Calculated properties

| Formula | Symmetry | Case | lab value | Functional | Result |
|---|---|---|---|---|---|
| cubic K2SiF6 | - | +1.5% uniaxial strain along [111] | unstrained K2SiF6 (Fm-3m): optical gap = 9.6 eV (powder, 7.3 K, exciton peak in synchrotron VUV luminescence excitation spectrum) | HSEsol | calculated smallest direct gap 9.706 eV |
| half-Heusler NiLuSb | - | +3.6% biaxial strain in the (111) plane, other dimensions held | - | PBEsol | energy relative to the unstrained cell 36.27 meV/atom; mean in-plane stress, positive in tension 7.598 GPa |
| LiVPO5 | Aem2 | - | - | PBE+U | largest spin moment on one atom 1.060 μB |
| Hg2BaSi2Se7 | No. 7 | - | - | PBE | mean electron effective mass 0.29 m_e |
| AlLa3O6 | No. 6 | - | - | LAK | calculated smallest direct gap 3.602 eV |
| Hf3Sc2C4B | No. 160 | - | - | PBEsol | formation energy -0.64 eV/atom |
| smithsonite (ZnCO3) | R-3c | - | - | PBE | hole mass (harmonic mean over directions) 1.675 m_e |
| MoTi3Si4 | No. 47 | -2.25% biaxial strain in the (010) plane | - | LDA | volume 13.6 Å³/atom |